Simulation summary

At the DFT-r2SCAN level, HfZr2TiSi4O16 (P-4m2) shows a cell volume per atom of 10.6 A^3/atom.
According to PET-OMat-S (machine-learned potential), tetragonal MnFeGa intermetallic (I4mm, #107) has a cell volume per atom of 11.7 A^3/atom.
At the PET-OMat-S (machine-learned potential) level, ZnCN2 (R-3m) shows a cell volume per atom of 11.0 A^3/atom. In the lab, ZnCN2 (I-42d) shows a volume of 13.16 Å³/atom (293 K, diffraction).
At the DFT (LDA) level, rhombohedral Sb (R-3m, #166) shows a cell volume per atom of 29.8 A^3/atom. Experiment gives it a volume of 30.14 Å³/atom (diffraction).
According to DFT-r2SCAN, L12-ordered AgCu3 has a cell volume per atom of 13.0 A^3/atom.
According to r2SCAN+rVV10, orthorhombic scandium iron carbide Sc3FeC4 (Immm, #71) has a cell volume per atom of 11.1 A^3/atom. As measured, it has a volume of 11.16 Å³/atom (293 K, diffraction).
At the DFT-PBEsol level, trigonal GdYPd6In intermetallic (P3m1, #156) shows a cell volume per atom of 18.4 A^3/atom.
According to r2SCAN-L, tetragonal Cs2TaCl4I2 (I4/mmm, #139) has a cell volume per atom of 34.8 A^3/atom.